compound & space group & system & measured & theory & remark & volume per atom [A^3/atom] \\
\hline
Ni3Au3InSn & Pmm2 & - & - & LDA & - & 16.1 \\
Ta2O5 & Cmmm & - & Ta2O5 (Pmmm): volume 12.73 Å³/atom (diffraction) & PET-MAD-S 1.6 (machine-learned potential) & - & 13.8 \\
RuCo2Si6 & I4/mmm & - & - & RPBE & - & 13.7 \\
ordered MnHg0.5Cd0.5 & Fm-3m & uniaxial strain ε = +1.2% along [111] & - & PBE & - & 18.0 \\
Cd2Mg6S5Se3 & P3m1 & biaxially strained by -1.5% in the (0001) plane & - & PET-OMAD-S+D3(BJ) (machine-learned potential) & - & 23.3 \\
tungsten trisulfide & P4/nmm & - & - & rev-vdW-DF2 & - & 29.2 \\
Zr3Ag3Sn2 & P4mm & - & - & LDA & - & 19.3 \\
ordered Ge0.5Si0.5O2 & Cmmm & - & - & PET-OMat-S+D3(BJ) (machine-learned potential) & - & 8.7 \\
selenium & Pbam & - & Se (P21/c): volume 30.28 Å³/atom (diffraction) & PBEsol+D3(BJ) & doubtful: it relaxed to a cell whose proportions differ from the given one's by over 8% & 21.1 \\
GaAlO3 & R3c & -2% uniaxial strain along [0001] & - & PBEsol & - & 9.2 \\
Na6CTe & P-6m2 & - & - & PET-OMat-S (machine-learned potential) & - & 26.0 \\
Nb6CP5 & P2/m & - & - & SevenNet-l3i5 (machine-learned potential) & - & 15.7 \\